crystal, symmetry, case, method, result, experiment
NaCu2NbS4, Ama2, -, r2SCAN+rVV10, calculated E_gap 1.82 eV, -
Be2PN3, Cc, -, r2SCAN meta-GGA, enthalpy of formation -1.17 eV/atom, -
RhPdAg2Cd4, "P4/mmm, #123", -, r2SCAN+rVV10, K0 112 GPa, -
LuOCl, "R-3m, #166", -, r2SCAN meta-GGA, enthalpy of formation -3.37 eV/atom, "formation enthalpy = -981 kJ/mol (powder, 298 K, oxide melt drop solution calorimetry)"
NaAgS, "Cmcm, #63", -, a fit to the RPA's screening (on r2SCAN's bands), screening wave vector 1.23 Å⁻¹, -
KCuSc2S4, "Cmcm, #63", -, HSE06 hybrid DFT, calculated direct band gap 1.85 eV, -
HfWNi2Ir4, "Amm2, #38", -, r2SCAN meta-GGA, enthalpy of formation -0.47 eV/atom, -
CuCoMnF6, "P1, #1", -, PBE0, DFT-PBE0 energy gap Eg 4.06 eV, -
BaMnON, P4/nmm, compare: mixture, RPBE, RPBE band gap 0.60 eV, -
KLi2LaAs2, P-3m1, -, r2SCAN with spin-orbit coupling, valley splitting at the valence band maximum (r2SCAN) 0.000 meV, -
Cu2UCl6, "P-62m, #189", -, r2SCAN+rVV10, K0 54 GPa, -
Nb2Be3Al, "R-3m, #166", -, r2SCAN meta-GGA, atomic volume 12.7 Å^3/atom, -